Simulation summary

Calculations on NbO2 (P63/mmc) with r2SCAN-L yield an electronic DOS in a window of about ±0.4 eV centered on the Fermi energy of 0.680 states/eV per atom.
With PET-OMat-S (machine-learned potential), we obtain for PdAg₂Sn₄ (C2/m) a lowest zone-centre optic mode frequency (negative when imaginary) of 42.99 cm⁻¹.
Calculations on W₅Te₈ (C2/m) with r2SCAN meta-GGA yield a theoretical density of 10.27 g cm⁻³, an average nearest-neighbor distance of 2.682 Å, a unit cell dimension a of 12.53 Å, a cell parameter along the b axis of 7.777 Å, a c lattice constant of 8.912 Å and a conventional-cell β of 133.8 degrees.
With HSE06+D3, we obtain for TeBiCl (P3m1) a K0 of 17 GPa. Measurements on TeBiCl (hexagonal layered low-pressure phase, P63mc) find a bulk modulus of 29 GPa (high-pressure powder XRD).
With PET-OMat-S (machine-learned potential), we obtain for Pt₇Mn₄ (P1̄) (remark: not the ground state) an isotropic shear modulus μ (Hill approximation) of 59.79 GPa, a Young's modulus (Voigt–Reuss–Hill average) of 158.7 GPa, a Poisson's ratio (Hill) of 0.327, a longitudinal sound velocity vl (polycrystalline) of 3.839 km s⁻¹, a shear sound speed (polycrystalline) of 1.945 km s⁻¹ and an elastic Debye temperature θD of 262.4 K.
With DFT (PBEsol), we obtain for MgSb₄O₈ (P1̄) (on the lattice of MgBi4O8) a directionally averaged hole effective mass (harmonic mean) of 1.597 m_0 and a median energy of optical transitions of 4.801 eV.
With HSE06 hybrid DFT, we obtain for Cs6TeSO8F2 (F-43m) a computed min. direct gap of 4.161 eV.
Calculations on V2MoTe6 (P-1) with r2SCAN+rVV10 (remark: doubtful) yield a total magnetic moment per atom of 0.2 μB per atom.
Calculations on β-AgGaO₂ (+3.6% shear strain between [001] and [010]) with r2SCAN meta-GGA yield a strong-absorption onset (α = 10 μm⁻¹) of 3.258 eV, a reflectance at 589 nm of 13.16 %, an index of refraction n for 589 nm light of 2.100, an extinction coefficient κ (λ = 589 nm) of 0.249, an index of refraction n for 193 nm light of 1.943 and an extinction coefficient κ (λ = 193 nm) of 0.704.
With PET-OMat-S (machine-learned potential), we obtain for NbPt₆Zn (Cmmm) a formation energy from the elements of -0.5 eV per atom.
Calculations on Ni₂Pd₄Cu₃In₃ (P3m1) (at 9 GPa) with PET-OMat-S (machine-learned potential) yield an average volume per atom of 14 A^3/atom.
With HSE06 hybrid DFT, we obtain for Hf4CB (I41md) (on the lattice of Hf4CN) an electronic DOS in a window of about ±0.4 eV centered on the Fermi energy of 0.511 states/eV per atom.